First-principles data

We ran QSGW on Bi₃TeO₉B (P6₃) (on the r2SCAN structure) and found that its computed band gap is 5.53 eV.
Experiment gives RhSc (Pm-3m) a formation enthalpy of -189 kJ/mol. When B2 RhSc (Pm3̄m) is calculated with AM05, the energy of formation is -0.97 eV/atom.
Measurements on BiPdLa (F-43m) find a Young's modulus of 83 GPa (half-Heusler, polycrystal, PEM). When half-Heusler BiPdLa is calculated with vdW-DF-cx, the isotropic shear modulus is 35.6 GPa, the isotropic Young's modulus is 92.9 GPa, the isotropic Poisson's ratio is 0.306, the elastic constant C11 is 140 GPa, the elastic constant C12 is 49.4 GPa and the elastic constant C13 is 49.4 GPa.
When CrB2 (P6/mmm) is measured, the shear modulus is 175 GPa (single crystal, 300 K, rectangular parallelepiped resonance), the Young's modulus is 540 GPa, the Poisson's ratio is 0.206 (single crystal, 300 K, rectangular parallelepiped resonance), the C11 is 583.7 GPa (single crystal, 300 K, rectangular parallelepiped resonance), the C12 is 117.3 GPa (single crystal, 300 K, rectangular parallelepiped resonance) and the C13 is 119.7 GPa (single crystal, 300 K, rectangular parallelepiped resonance). We ran optB86b-vdW on AlB2-type CrB₂ and found that its isotropic shear modulus is 191 GPa, its isotropic Young's modulus is 461 GPa, its isotropic Poisson's ratio is 0.206, its elastic constant C11 is 612 GPa, its elastic constant C12 is 140 GPa and its elastic constant C13 is 110 GPa.
In experiments on AgTi (P4/nmm), a = 2.903 Å. We ran AM05 on B11 AgTi and found that its lattice constant a is 2.874 Å and its lattice constant c is 8.046 Å.
We ran revPBE+D3 on GdMnO3 (Pnma) and found that its energy of formation is -2.61 eV/atom.
As measured, CoLiO2 (R-3m) has a bulk modulus of 149 GPa. When layered CoLiO₂ is calculated with RPBE, Reuss's bound, as under hydrostatic pressure, the bulk modulus is 132 GPa.
Experiment gives MoO3 (Pnma) a formation enthalpy of -745 kJ/mol, or -1.93 eV/atom (orthorhombic, 298 K). When alpha-MoO3 (Pnma) is calculated with MS2, the energy of formation is -1.90 eV/atom.
When Mg3Sb2 (P-3m1) is measured, the formation enthalpy is -71.7 kcal/mol (298 K). When Mg₃Sb₂ (P3̄m1) is calculated with r²SCAN0, the energy of formation is -0.58 eV/atom.
Experiment gives S (R-3) a volume of 23.56 Å³/atom (183 K, diffraction). We ran PBE0 on cyclohexasulfur (S) (remark: it relaxed far from the starting structure) and found that its volume is 32.9 Å³/atom.
In the lab, CaTiSiO5 (C2/c) shows a volume of 11.49 Å³/atom (diffraction). We ran HSEsol on CaTiSiO5 (C2/c) and found that its volume is 11.2 Å³/atom.
When OsCa3LiO6 (R-3c) is measured, a = 9.274, c = 10.78 Å (290 K, diffraction). We ran PBE0 on OsCa₃LiO₆ (R3̄c) and found that its lattice constant a is 9.263 Å and its lattice constant c is 10.736 Å.
When ZnBaP₂O₇ (P1̄) is calculated with HSE (remark: of the electrons alone, at long wavelengths), the refractive index is 1.65 and the birefringence is 0.0519.
When L12 LaPd3 (Pm-3m) is calculated with BEEF-vdW, the energy of formation is -0.83 eV/atom.
In experiments on FeCO3 (R-3c), a = 4.688, c = 15.375 Å (siderite). When siderite (FeCO3) (R-3c) is calculated with HSE06+D3 (remark: D3 may have made this false), the lattice constant a is 4.670 Å and the lattice constant c is 15.253 Å.
Experimentally, HfO2 (P21/c) has a = 5.117, b = 5.175, c = 5.291 Å (on the paper's own axes). When monoclinic HfO₂ (P2₁/c) is calculated with HSEsol, the lattice constant a is 5.084 Å, the lattice constant b is 5.151 Å, the lattice constant c is 5.247 Å and the cell angle β is 99.50 degrees.
When Rb₂In₂Te₆O₁₆ (P1̄) is calculated with revPBE+D3, the lattice constant a is 5.807 Å, the lattice constant b is 7.642 Å, the lattice constant c is 11.178 Å, the cell angle α is 79.68 degrees, the cell angle β is 89.43 degrees and the cell angle γ is 69.45 degrees.
When monoclinic WNiO₄ is calculated with GGA-PBE, the electronic permittivity is 8.30.
Experiment gives InBa2SbSe5 (Cmc21) a band gap of 1.92 eV (powder). When InBa₂SbSe₅ (Cmc2₁) (on the r2SCAN+rVV10 structure) is calculated with r²SCAN+rVV10 with independent particles and HSE06's gap, where absorption reaches 1 per μm (remark: by direct transitions alone, 0.73 eV above the indirect gap), the computed optical gap is 2.21 eV.
In the lab, NbC (Fm-3m) shows a volume of 11.16 Å³/atom (diffraction). We ran HSE06+D3 on cubic NbC and found that its volume is 10.7 Å³/atom.
We ran revPBE+D3 on GdNO₅H₂ (P2₁) and found that its energy of formation is -1.46 eV/atom.
When Li2GeO3 (Cmc21) is measured, a = 9.634, b = 5.481, c = 4.843 Å (diffraction, on the paper's own axes). We ran revPBE on Li₂GeO₃ (Cmc2₁) and found that its lattice constant a is 9.805 Å, its lattice constant b is 5.603 Å and its lattice constant c is 4.987 Å.
Measurements on OsSi (P213) find a formation enthalpy of -65.2 kJ/mol (298 K). We ran r²SCAN on FeSi-type OsSi (P2₁3) and found that its energy of formation is -0.37 eV/atom.
In the lab, HfN (Fm-3m) shows a = 4.524 Å (B1 (NaCl)). We ran r²SCAN on rock-salt HfN (Fm-3m) and found that its lattice constant a is 4.525 Å.